Computed values

Measurements on Na3PS4 (P-421c) find a highest zone-centre phonon of 570 cm⁻¹ (powder, 100 K, Raman). tetragonal Na3PS4 (space group P-42_1c, no. 114) was studied in vdW-DF-cx (remark: without LO-TO splitting), where its ω_max(Γ) equals 541 cm⁻¹. In the lab, Cd3P2 (Pn-3m) shows a volume of 22.25 Å³/atom (diffraction). α-Cd3P2 was studied in BEEF-vdW, where its V/N equals 25.0 A^3/atom. Within HSE, half-Heusler LuPtBi (space group F-43m) is found to have a V/N of 24.2 A^3/atom. As measured, BiCdO2Cl (P21/m) has a volume of 18.65 Å³/atom (293 K, diffraction). Within optB86b-vdW, BiCdO2Cl (space group P21/m) is found to have a V/N of 19.0 A^3/atom. Within r2SCANh, AsSe2Tl (space group P2_1/c, no. 14) is found to have an a-axis length of 6.373 Å, a b-axis lattice constant of 24.263 Å, a c-axis length of 12.695 Å and a lattice angle β of 108.41 deg. AgCs2S4V (space group Fddd, no. 70) (at the r2SCAN+rVV10 geometry) was studied in B3LYP, where its calculated smallest valence-to-conduction band separation at the same k-point equals 2.97 eV. corundum-type Co4Nb2O9 was studied in r2SCAN+D4, where its formation energy from the elements equals -1.99 eV per atom. Experimentally, Os2Si3 (Pbcn) has a formation enthalpy of -49.5 kcal/mol (298 K). Os2Si3 (space group Pbcn, no. 60) was studied in RPBE, where its formation energy from the elements equals -0.41 eV per atom. When LiI (Fm-3m) is measured, the volume is 27.00 Å³/atom (diffraction). LiI (space group Fm-3m) was studied in RPBE, where its V/N equals 29.0 A^3/atom. In experiments on Ni3B (Pnma), a = 5.222, b = 6.617, c = 4.392 Å (293 K, diffraction, on the paper's own axes). Ni3B (space group Pnma) was studied in r2SCAN+rVV10, where its a-axis length equals 5.128 Å, its b-axis lattice constant equals 6.542 Å and its c-axis length equals 4.326 Å. Experimentally, AlRe2 (I4/mmm) has a = 2.98, c = 9.58 Å (powder). AlRe2 (space group I4/mmm, no. 139) was studied in BEEF-vdW, where its a-axis length equals 3.001 Å and its c-axis length equals 9.641 Å. Experimentally, MgO3Ti (R-3) has a highest zone-centre phonon of 714 cm⁻¹ (powder, 293 K, Raman spectroscopy). Within r2SCAN0, geikielite (MgO3Ti) (remark: without LO-TO splitting) is found to have an ω_max(Γ) of 744 cm⁻¹. In the lab, EuF2 (Fm-3m) shows a C44 of 29.9 GPa (fluorite, single crystal, 300 K, ultrasonic). Within rev-vdW-DF2, EuF2 (space group Fm-3m) is found to have an elastic stiffness coefficient c33 of 115 GPa, an elastic stiffness coefficient c44 of 29.1 GPa and an elastic stiffness coefficient c66 of 29.1 GPa. tetragonal EuO4V (space group I4_1/amd, no. 141) was studied in HSEsol, where its formation energy from the elements equals -2.93 eV per atom. rock-salt NbC (space group Fm-3m) was studied in optB88-vdW, where its total magnetic moment per atom equals 0.00 Bohr magnetons per atom. When Bi12O20Si (I23) is measured, the volume is 15.63 Å³/atom (diffraction). Bi12O20Si (space group I23, no. 197) was studied in BEEF-vdW, where its V/N equals 16.7 A^3/atom. When AsB (F-43m) is measured, the C44 is 149 GPa (cubic, single crystal, 298 K). cubic AsB was studied in HSE, where its elastic stiffness coefficient c33 equals 296 GPa, its elastic stiffness coefficient c44 equals 161 GPa and its elastic stiffness coefficient c66 equals 161 GPa. In experiments on SZn (F-43m), the highest zone-centre phonon is 276.9 cm⁻¹ (inelastic neutron scattering at room temperature). Within HSE06+D3, zinc blende SZn (remark: without LO-TO splitting) is found to have an ω_max(Γ) of 289 cm⁻¹. In the lab, B6Si (Pm-3m) shows a volume of 10.06 Å³/atom (diffraction). Within HSEsol, cubic B6Si is found to have a V/N of 9.8 A^3/atom. Measurements on Ag2KPS4 (I-42m) find a band gap of 2.92 eV (powder, optical absorption edge). Within mTASK, Ag2KPS4 (space group I-42m, no. 121) (at the r²SCAN equilibrium geometry) is found to have a calculated E_gap of 2.69 eV. Within PBE+D3, YAu2 (space group I4/mmm) is found to have a V/N of 20.4 A^3/atom. In experiments on Co2SnTi (Fm-3m), the ordered moment is 1.03 μB (for Co, Moment per Co). Within AM05, Heusler Co2SnTi is found to have a μ_spin(Co) of 1.00 μ_B and a μ_spin(Ti) of 0.01 μ_B. When Hf2Au (I4/mmm) is measured, the volume is 20.19 Å³/atom (diffraction). Hf2Au (space group I4/mmm) was studied in OFR2, where its V/N equals 19.9 A^3/atom. chalcopyrite InLiTe2 was studied in r2SCAN, corrected for spin-orbit coupling, where its formation energy from the elements equals -0.78 eV per atom.